Calculated properties

BiTeI (bismuth tellurium iodide) [P3m1, trigonal] by PBEsol -> (∂E_g/∂T)_V at T ≈ 300 K (fixed cell) -0.208 meV/K, PBEsol high-frequency dielectric constant 12.4, static dielectric permittivity ε_s from the PBEsol functional 26.4, average polar phonon energy (PBEsol) 13 meV [observed: electronic permittivity 19 (in the basal plane)]
K₂PdF₄ (potassium tetrafluoropalladate(II)) [P4/mmm, tetragonal] by PBEsol -> (∂E_g/∂T)_V at T ≈ 300 K (fixed cell) -2.060 meV/K, PBEsol high-frequency dielectric constant 2.4, static dielectric permittivity ε_s from the PBEsol functional 4.8, average polar phonon energy (PBEsol) 30 meV